Calculated properties

formula  symmetry  case  functional  remark  result  measured
Mo3LiSe6  P-3m1  -  PET-OMat-S (machine-learned potential)  doubtful: it includes the strain energy of another functional's geometry  formation energy -0.49 eV/atom  -
TiO2  P3_221  -1.6% uniaxial strain along [1-100]  GFN1-xTB (tight binding)  -  mean electron effective mass 2.07 m_e  unstrained TiO2 (anatase, I41/amd): electron mass 1 m_e (smallest effective mass, slightly oxygen-deficient)
InPS4  I-4  -  DFT (PBE)  -  lattice constant a 5.849 Å; lattice constant c 9.144 Å; density 2.910 g/cm³; mean distance to the nearest neighbour 2.137 Å; shortest distance from P to its first shell of neighbours 2.060 Å; longest distance from P to its first shell of neighbours 2.060 Å  a = 5.623, c = 9.058 Å (diffraction), density 3.16 g/cm³ (tetragonal)
Ga2AlP3  P3m1  -  DFT (PBEsol)  -  bulk modulus 85 GPa  -
demicheleite-(Cl) (BiSCl)  Pnma  +1.5% uniaxial strain along [001]  PBE+D3(BJ)  -  energy relative to the unstrained cell 0.165 meV/atom; uniaxial stress, positive in tension 0.175 GPa  -
Si5GeN8  Cc  -  revPBE+D3(BJ)  doubtful  hole mass (harmonic mean over directions) 1.404 m_e  -
InYN2  P4/mmm  at 3 GPa  DFT (PBEsol)  -  volume 13.5 Å³/atom  -
Sn2NiCu5  Pmm2  +1.6% uniaxial strain along [010]  DFT (PBE)  -  density of states within about 0.2 eV of the Fermi level 0.361 states/eV per atom; energy relative to the unstrained cell 1.411 meV/atom; uniaxial stress, positive in tension 1.902 GPa  -
Pb2SnTiO6  P4mm  -  r²SCANh  -  theoretical smallest direct gap 3.538 eV  -
Nb2Cr2C3Si  P3m1  +1% biaxial strain in the (0001) plane, other dimensions held  DFT-LDA  -  mean distance to the nearest neighbour 2.142 Å; shortest distance from Si to its first shell of neighbours 2.521 Å; longest distance from Si to its first shell of neighbours 3.193 Å  -
2H-Si  -  -0.75% biaxial strain in the (0001) plane  DFT (PBEsol)  -  energy relative to the unstrained cell 1.657 meV/atom; mean in-plane stress, positive in tension -1.731 GPa  -
HfTaC2  R-3m  -  DFT (PBEsol)  -  density of states within about 0.2 eV of the Fermi level 0.276 states/eV per atom; mean Fermi velocity 7.491 10⁵ m/s; Drude plasma energy (mean over directions) 6.283 eV; Drude plasma energy (in the basal plane) 6.183 eV; Drude plasma energy (along c) 6.479 eV; resistivity times mean free path, ρλ (mean over directions) 10.05 10⁻¹⁶ Ω m²  -
AgTiSi2  P4/nmm  -  DFT (PBEsol)  -  density of states within about 0.2 eV of the Fermi level 0.448 states/eV per atom  -
β-CuI  P6_3mc  -  PBE+D3(BJ)  -  lattice constant a 4.228 Å; lattice constant c 6.983 Å; density 5.850 g/cm³; mean distance to the nearest neighbour 2.594 Å; shortest distance from Cu to another atom 2.594 Å  a = 4.31 Å (hP4); CuI (marshite, F-43m): density 5.68 g/cm³ (measured specific gravity)
CuIr  P-6m2  -  DFT (PBEsol)  -  density 16.34 g/cm³; mean distance to the nearest neighbour 2.626 Å; lattice constant a 2.652 Å; lattice constant c 4.267 Å; mean distance from the Ir site to its 12 nearest neighbours 2.639 Å  -
AlIn2N3  P-3m1  at 8 GPa  PET-OMat-S (machine-learned potential)  -  volume 11.0 Å³/atom  -
TlI  -  2D sheet  DFT (PBEsol)  -  electron affinity 2.62 eV  -
Zr2Pb4C3Ge3  P3m1  -  DFT (PBE)  -  theoretical band gap 0.00 eV  -
RuPd2Pt3Si3  Amm2  -  PET-OMat-S (machine-learned potential)  -  bulk modulus 194 GPa  -
3R-CaGe2  R-3m  -  DFT (PBEsol)  -  density 4.383 g/cm³; mean distance to the nearest neighbour 2.711 Å; lattice constant a 3.948 Å; lattice constant c 15.60 Å; mean distance from the Ge site to its 3 nearest neighbours 2.535 Å  -
NbInO4  Cmmm  at 15 GPa  DFT (PBEsol)  -  theoretical band gap 2.26 eV  -
Hf2Nb2CrN5  I4/mmm  +2.4% biaxial strain in the (001) plane, other dimensions held  r2SCAN meta-GGA  -  net magnetic moment 0.20 μB/atom  -
AlGa4InP6  R3  +2% biaxial strain in the (0001) plane  MACE-MPA-0 (machine-learned potential)  -  volume 22.5 Å³/atom  -
ordered Ta0.5Nb0.5Sb  Imm2  -  PET-OMat-S (machine-learned potential)  -  bulk modulus 131 GPa  -
Pb4Sb2S5Te2  R-3m  -0.8% uniaxial strain along [1-100]  vdW-DF-cx  doubtful: the gap is so narrow that the bands may be inverted  hole mass (harmonic mean over directions) 0.101 m_e  -
LuLaO3  P3m1  +1.5% biaxial strain in the (0001) plane  PBE+D3(BJ)  -  theoretical smallest direct gap 4.350 eV  unstrained LuLaO3 (perovskite, Pnma): optical gap 5.6 eV
GaMo  P2_13  on the lattice of MoSi  r2SCAN meta-GGA  -  density of states within about 0.2 eV of the Fermi level 0.613 states/eV per atom  -
ZnTe  -  -  GW (G0W0 from PBEsol)  -  theoretical smallest direct gap 1.938 eV  band gap 2.26 eV (298 K)
Pb6ZrBa  P4/mmm  -  PET-OMat-S (machine-learned potential)  -  volume 30.8 Å³/atom  -
CoCuIn  P3m1  -  r2SCAN meta-GGA  -  net magnetic moment 0.58 μB/atom  -
ordered Ga0.2Al0.8As  Cm  -2% uniaxial strain along [001]  r2SCAN meta-GGA  -  lattice constant a 13.29 Å; lattice constant b 4.032 Å; lattice constant c 9.631 Å; density 4.063 g/cm³; mean distance to the nearest neighbour 2.432 Å; shortest distance from As to its first shell of neighbours 2.430 Å  -
NbHf2FeO8  Cmm2  -  DFT (PBEsol)  -  largest spin moment on one atom 3.781 μB  -